Calculated properties

According to PET-OMat-S (machine-learned potential), MgAg2GeS4 in P-42m (remark: without LO-TO splitting) has a maximum zone-center phonon frequency (no LO-TO splitting) of 343 cm-1.
At the r²SCAN+D3(BJ) level, SnPtS2Se2 in P-3m1, trigonal shows a formation energy from the elements of -0.52 eV per atom.
At the MGGAC level, BaGe2 in P-3m1 shows a computed VBM–CBM gap of 0.00 eV. As measured, BaGe2 (orthorhombic, Pnma) has a band gap of 1.0 eV.
At the PET-MAD-S 1.6 (machine-learned potential) level, In4Al4NAs7 in R3m, rhombohedral shows a single-crystal elastic constant C44 of 29.12 GPa, a Poisson's ratio νH in the Hill approximation of 0.289, an empirically estimated Vickers hardness of 5.003 GPa, a longitudinal wave speed cL in a polycrystal of 4.812 km/s, a speed of sound (shear waves, polycrystal) of 2.622 km/s and a θD from elastic constants of 302.7 K.
At the rev-vdW-DF2 level, Ag3InSb2 (silver indium antimonide) in I4/mmm, tetragonal shows a formation energy from the elements of 0.13 eV per atom.
According to r²SCAN, the Sc-Ag-Zn-Al compound ScAgZnAl in F-43m, cubic has an avg. Fermi velocity vF of 8.504 10⁵ m/s.
At the HSE06+D3 level, GeF4 (germanium(IV) fluoride) in I-43m, cubic (at 2 GPa) shows an average volume per atom of 14.1 Å³ per atom. In experiments on GeF4 (I-43m) at ambient pressure, the volume is 16.50 Å³/atom (diffraction).
At the GGA-PBEsol level, full-Heusler HfCo2Sn shows a computed VBM–CBM gap of 0.00 eV.
According to r²SCAN, the Ta-Zr-W-Mo compound TaZrWMo in P4mm, tetragonal has a calculated density of 12.97 g/cm^3, an average nearest-neighbour interatomic distance of 2.813 Å, a unit-cell parameter a of 3.258 Å, a c-axis lattice parameter of 6.654 Å and an avg. NN distance at the Zr site (8 neighbors) of 2.897 Å.
According to GGA-PBEsol, SrSeO4 (strontium selenate) in I41/a, tetragonal (ε_biax = -2.25% in the (001) plane) (remark: without LO-TO splitting) has a maximum zone-center phonon frequency (no LO-TO splitting) of 864 cm-1.
According to GGA-PBEsol, Ti3WCN3 in P4/mmm, tetragonal has a computed VBM–CBM gap of 0.00 eV.
At the HSE level, triclinic bismuth tantalate shows a computed VBM–CBM gap of 4.25 eV. Measurements on it find a band gap of 3.06 eV (powder, UV-vis diffuse reflectance).